Calculated properties

compound & space group & case & functional & remark & result & observed \\
\hline
Ta3In & Pm-3n & neutral Ta vacancy, 32-atom cell & DFT (PBEsol) & - & density of states N(E) averaged over approximately EF ± 0.4 eV 1.110 states/eV per atom & - \\
Zn2Si & Fm-3m & - & PET-MAD-S 1.6 (machine-learned potential) & - & volume per atom 17 Å³/atom & - \\
chalcopyrite CuGaSe2 & - & substitutional Te on the Ga site (Te_Ga), substitution level 1/8 & PET-OMat-S+D3(BJ) (machine-learned potential) & - & substitutional energy 2.6 eV & - \\
Ca3Cu4 & R-3 & Fe substituting for Cu (site 1 of 3), 1 in 16 & HSE06 hybrid DFT & - & density of states N(E) averaged over approximately EF ± 0.4 eV 0.354 states/eV per atom; spin polarization around the Fermi energy 1.00 %; net spin magnetisation per cell 1.987 μ_B; maximum local spin moment 2.939 μ_B & - \\
LaRuCo2 & R3m & (11-20) surface plane, 6.2 Å thick & SevenNet-l3i5 (machine-learned potential) & - & surface formation energy 1.6 J/m2 & - \\
MgRh2Si & Fm-3m & neutral vacant Rh site (Va_Rh), 32-atom supercell & r2SCAN meta-GGA & - & average nearest-neighbor outward relaxation at the defect site -0.110 Å; greatest distance moved by any host atom 0.250 Å & - \\
VAu8 & I4/mmm & (001) surface plane, 6.0 Å thick & r2SCAN meta-GGA & not the ground state & workfunction 5.0 eV & - \\
Cs6Na3Ir3O2Cl16 & P-1 & far pair & LC-ωPBE & - & computed largest energy gap near the Fermi level 8.013 eV; computed HOMO-LUMO energy gap ΔEHL 8.013 eV; net spin magnetisation per cell 2 μ_B; maximum local spin moment 0.571 μ_B & - \\
6R-TaS2 & - & substitutional Se on the Ta site (Se_Ta) (site 2 of 2), substitution level 1/8 & vdW-DF-cx & doubtful: it includes the strain energy of another functional's geometry & substitutional energy 5.0 eV & - \\
tavorite LiNiSO4F & - & substitutional Mn on the Li site (Mn_Li), substitution level 1/4 & DFT (PBEsol) & doubtful: the moment doesn't fit the electron count, so bands are partly filled on this k-mesh & computed largest energy gap near the Fermi level 0.990 eV; computed HOMO-LUMO energy gap ΔEHL 0.000 eV & - \\
CdZnSe2 & I-42d & substitutional Sb on the Se site (Sb_Se), substitution level 1/16 & DFT (PBEsol) & - & substitutional energy 2.2 eV & - \\
MnFeAs & P-62m & - & DFT (PBEsol) & - & a-axis length 6.203 Å; c-axis lattice parameter 3.354 Å & a = 6.263, c = 3.544 Å (diffraction) \\
zircon ScVO4 & - & substitutional Re on the vanadium site (Re_V), substitution level 1/8 & DFT (PBEsol) & - & net spin magnetisation per cell 1.936 μ_B & - \\
Sc2FeSiSn & C2/m & - & HSE06 hybrid DFT & - & density of states N(E) averaged over approximately EF ± 0.4 eV 0.353 states/eV per atom & - \\
L11 AuCu & - & (11-20) surface plane, 12.7 Å thick & BLYP & - & density of states N(E) averaged over approximately EF ± 0.2 eV 0.311 states/eV per atom & - \\
Hf6Fe5Ni & Immm & (001) surface plane, 19.8 Å thick & r2SCAN meta-GGA & - & surface formation energy 2.5 J/m2 & - \\
Au2Ag & I4/mmm & - & DFT-LDA & - & density of states N(E) averaged over approximately EF ± 0.2 eV 0.315 states/eV per atom; Fermi velocity averaged over the Fermi surface 10.71 10⁵ m/s & - \\
CsCl-type CaPd & Pm-3m & (110) surface, 12.3 Å film & DFT (PBEsol) & doubtful & density of states N(E) averaged over approximately EF ± 0.2 eV 0.366 states/eV per atom & - \\
Co8Pt & I4/mmm & neutral vacant Co site (Va_Co) (next to 11 Co and 1 Pt), 27-atom supercell & r2SCAN meta-GGA & - & density of states N(E) averaged over approximately EF ± 0.4 eV 0.805 states/eV per atom; spin polarization around the Fermi energy -65.08 %; net spin magnetisation per cell 45.06 μ_B; maximum local spin moment 2.061 μ_B & - \\
Mg2MnRh3 & P4/mmm & neutral Mn-on-Rh antisite (8-fold site), 24-atom cell & DFT (PBEsol) & - & average nearest-neighbor outward relaxation at the defect site 0.070 Å; greatest distance moved by any host atom 0.070 Å & - \\
CuSiO3 & Pmma & P substituting for O (2-fold site), 1 in 18 & r2SCAN+rVV10 & not the ground state & net spin magnetisation per cell 7 μ_B; maximum local spin moment 0.797 μ_B & - \\
IrAgCu6 & P4/mmm & Cd substituting for Ag, 1 in 4 & r2SCAN meta-GGA & - & substitutional energy -0.2 eV & - \\
CsKMgSnS4 & I222 & - & DFT (PBEsol) & - & volume per atom 27 Å³/atom & - \\
TiAuZn2 & F-43m & (110) surface plane, 11.0 Å thick & DFT (PBEsol) & - & surface formation energy 1.4 J/m2 & - \\
HfCoSi & I4/mmm & (100) surface plane, 7.4 Å thick & r2SCAN+rVV10 & - & density of states N(E) averaged over approximately EF ± 0.2 eV 0.595 states/eV per atom & - \\
Sr2TiRuO6 & Fm-3m & substitutional K on the Sr site (K_Sr), substitution level 1/8 & DFT (PBEsol) & - & substitutional energy 2.9 eV & - \\
Hg6ZnCdTe8 & P1 & - & BEEF-vdW & - & formation energy per atom -0.1 eV per atom & - \\
TiMoWO9 & P4mm & - & r2SCAN meta-GGA & - & a-axis length 3.788 Å; c-axis lattice parameter 11.75 Å; theoretical density 4.643 g cm⁻³; average nearest-neighbor distance 1.834 Å; average distance between Ti and its 5 nearest neighbours 1.886 Å & - \\
Cd4ZnHgS3Te3 & Cm & - & PET-OMAD-S (machine-learned potential) & - & polycrystalline shear wave velocity 1.630 km/s; θD from elastic constants 179.5 K & - \\
La2PdGa10 & I4/mmm & - & DFT (PBEsol) & - & bulk modulus B 82 GPa & - \\
Hf2RhAl3 & R-3m & neutral Rh-on-Hf antisite defect (Rh_Hf), relative to the pure elements, supercell of 24 atoms & DFT-LDA & doubtful: it includes the strain energy of another functional's geometry & formation energy 0.1 eV & - \\
La3VAlS7 & P63 & neutral vacant La site (Va_La), 24-atom supercell & DFT (PBEsol) & not the ground state; doubtful: the moment doesn't fit the electron count, so bands are partly filled on this k-mesh & density of states N(E) averaged over approximately EF ± 0.4 eV 0.273 states/eV per atom; spin polarization around the Fermi energy 60.59 %; net spin magnetisation per cell 2.648 μ_B; maximum local spin moment 1.200 μ_B & - \\